Compound	Symmetry	System	Method	Remark	Result	measured
AgAlPdPt	I4/mmm	-	SevenNet-0 (machine-learned potential)	-	average volume per atom 16 Å^3/atom	-
BiLiRb₂	Cmcm	-	r²SCAN+SOC	-	conduction-band effective mass 0.12 m₀	-
Li2ClI	I-42d	-1.5% biaxial strain in the (001) plane	GW (G₀W₀@r²SCAN)	-	theoretical Eg (direct) 7.031 eV	-
Cl₄MoOTl	C2	-	r²SCANh	-	theoretical energy band gap 1.6 eV	-
H₂In₂Sr	P-3m1	-	HSEsol	without LO-TO splitting	highest-frequency Γ mode without LO–TO splitting 1295 cm^-1	-
beta-GeO₈P₂Sr	-	-	CAM-B3LYP	-	average volume per atom 12 Å^3/atom	GeO8P2Sr (C2/c): volume 12.17 Å³/atom (293 K, diffraction)
CdMg₂O₃	Immm	-	PBEsol on HSE06 bands with spin–orbit coupling	-	electron mobility averaged over all directions at 300 K 150.1 cm²/Vs	-
Fr₂H₃Rb	I4/mmm	-	GGA-PBEsol	-	B0 10 GPa	-
Co₂FeGe₄MnSc₂	C222	-	HSE	not the ground state; doubtful: the cells may be in different spin or electronic states, so their differences needn't come from the stated change	ScCoFeGe₂–ScCoMnGe₂ mixing energy (I-4m2 endmembers as reference) -150.4 meV atom⁻¹	-
Al₂CO	I-42d	-	AM05	-	relative total energy (R-3m phase taken as zero) 44.46 meV atom⁻¹	-
Li₂S₃Sn	Imm2	-	PET-MAD-S 1.6 (machine-learned potential)	-	average volume per atom 22 Å^3/atom	Li2S3Sn (C2/c): volume 18.06 Å³/atom (296 K, diffraction)
AlMo₃	Cmcm	-	GGA-PBEsol	-	B0 225 GPa	-
NiTi₂	I4/mcm	on the lattice of Hf2Ni	GGA-PBEsol	-	frequency of the lowest Γ-point optical mode (negative values denote imaginary frequencies) 65.42 cm^-1	-
AsBaMn	P4/nmm	-	HSE	doubtful: it relaxed to a cell whose proportions differ from the given one's by over 8%	frequency of the lowest Γ-point optical mode (negative values denote imaginary frequencies) 55.97 cm^-1	-
Mg2ZnCdTe4	Pm	+2.4% biaxial strain in the (001) plane, other dimensions held	r²SCAN	-	mean nearest-neighbor separation 2.774 Å; smallest first-neighbour distance of cadmium 2.858 Å; longest Cd bond length in the first coordination shell 2.898 Å	-
BMg₃N₃	P4/mmm	+3.6% shear strain between [110] and [001]	PET-OMAD-S (machine-learned potential)	-	strain energy Es 1.674 meV atom⁻¹; shear stress 1.337 GPa	-